1. Sc2SbS (space group R-3m): DFT-PBEsol ρ_calc 4.95 g/cm³, energy relative to competing phases 52 meV atom⁻¹, DOS at the Fermi level 0.48 per eV per atom
2. Sc15IrC8 (space group P3m1): DFT-r2SCAN atomic volume 17.4 A^3/atom
3. Sc2OsPb (space group Fm-3m, No. 225): DFT-r2SCAN G-modulus 31 GPa, Young's modulus 85 GPa
4. ZnBe3Se4 (space group P-43m, No. 215), point defect Ge(Se): the study of a defect (r²SCAN, against HSE06's band edges, with one trapped carrier's self-interaction removed) ΔHf of the defect at EF = E_VBM + Eg/2 in its most favorable growth limit 2.53 eV
5. copper germanium telluride (Cu2GeTe3) (space group Imm2, No. 44), (031) slab: DFT (LDA) specific surface energy 0.45 J/m^2
6. Ca3Ni3Cu (space group Cmcm, No. 63): DFT-r2SCAN ρ_calc 4.47 g/cm³, energy relative to competing phases 24 meV atom⁻¹, atomization energy per atom 3.53 eV per atom, DOS at the Fermi level 0.64 per eV per atom
7. GaAlN2 (space group Pna21, No. 33): DFT-r2SCAN ρ_calc 4.75 g/cm³, energy relative to competing phases 2 meV atom⁻¹, atomization energy per atom 5.13 eV per atom
8. MnZr2N3 (space group Immm, No. 71): DFT-r2SCAN ρ_calc 6.98 g/cm³, energy relative to competing phases 70 meV atom⁻¹, atomization energy per atom 6.28 eV per atom, DOS at the Fermi level 0.28 per eV per atom
9. HfPdCuIn (331) surface (space group F-43m, No. 216): DFT-r2SCAN specific surface energy 1.71 J/m^2
10. monoclinic ZrO2 (space group P21/c), Mg on Zr's site: the study of a defect (r²SCAN, against HSE06's band edges) ΔHf of the defect at EF = E_VBM + Eg/2 in its most favorable growth limit 0.51 eV
11. 2H-carborundum: DFT-r2SCAN ρ_calc 3.22 g/cm³, energy relative to competing phases -295 meV atom⁻¹, atomization energy per atom 6.44 eV per atom [lab value: density 3.2 g/cm³ (2H wurtzite, single crystal, X-ray density, X-ray diffraction); SiC (phase not stated): cohesive energy 6.374 eV per atom]
12. CsAg2BiS3 (space group P21/c, No. 14): DFT-HSE06 calculated minimum direct band gap 1.82 eV
13. Al2GeTe (space group R-3m, No. 166): r²SCAN+rVV10 atomic volume 26.3 A^3/atom
14. BiSc4Te3 (space group I4/mmm, No. 139): DFT-r2SCAN ΔHf -1.17 eV per atom
15. SrNiTeO6 (space group P312, No. 149): r²SCAN+U ΔHf -1.66 eV per atom
16. MnCN2 (space group R-3m): r²SCAN+rVV10 ρ_calc 3.51 g/cm³, energy relative to competing phases 8 meV atom⁻¹, atomization energy per atom 5.53 eV per atom
17. Ag2ZnSiO4 (space group Pc, No. 7): DFT-HSE06 calculated bandgap 2.24 eV
18. AuSc7Hf16N16 (space group Fmmm): DFT-r2SCAN ΔHf -1.48 eV per atom
19. LiZn2GaSe4 (space group I-42m, No. 121): DFT-HSE06 calculated bandgap 2.81 eV
20. Hf3GeO8 (space group I-42m, No. 121): DFT-r2SCAN Wulff shape elongation 1, particle flatness (Wulff model) 1.138, weighted surface energy of the Wulff shape 1.56 J/m^2, 5 nm particle formation energy -3.169 eV per atom, sphericity of the Wulff shape 0.95
21. rhombohedral bismuth(III) telluride: r²SCAN+D4 atomic volume 35.4 A^3/atom [lab value: volume 33.95 Å³/atom (diffraction)]
22. HfMoO4 (space group Cmmm, No. 65), point defect Va(O)^0: DFT-r2SCAN change in net magnetic moment per vacancy 2 μ_B
23. dysprosium orthoarsenate (DyAsO4) (space group I41/amd, No. 141): DFT-HSE06 (remark: 4f levels left out) calculated bandgap 6.08 eV
24. DyPdAl (space group P-62m): DFT-r2SCAN atomic volume 19.7 A^3/atom
25. Tl4SrCl6 (space group R-3c, No. 167): r²SCAN+rVV10 atomic volume 30.8 A^3/atom
26. stannite Cu2HgGeTe4 (space group I-42m, No. 121): DFT-HSE06 calculated minimum direct band gap 0.42 eV
27. CaScH5 (space group C2/c): DFT-r2SCAN net spin moment 0.00 Bohr magnetons per atom
28. GaGeO3 (space group P21/c, No. 14): DFT-HSE06 ΔHf -1.62 eV per atom
29. half-Heusler ScPtSb (space group F-43m, No. 216): DFT-HSE06 calculated minimum direct band gap 1.40 eV
30. GdCuW2O8 (space group P-1, No. 2): r²SCAN+U (remark: the magnetic order is undecided) net spin moment 0.58 Bohr magnetons per atom
31. NaB6 (space group Pm-3m): DFT-PBEsol net spin moment 0.00 Bohr magnetons per atom
32. 1T-HfS2 (space group P-3m1), Nb on Hf's site: the study of a defect in HSE06 (with r²SCAN+rVV10's lattice and size correction) HSE06 donor ionization energy 0.92 eV, acceptor transition level of the defect above the valence band maximum (HSE06) 1.44 eV, deepest defect energy level above the VBM or below the CBM, whichever is closer (DFT-HSE06) 0.92 eV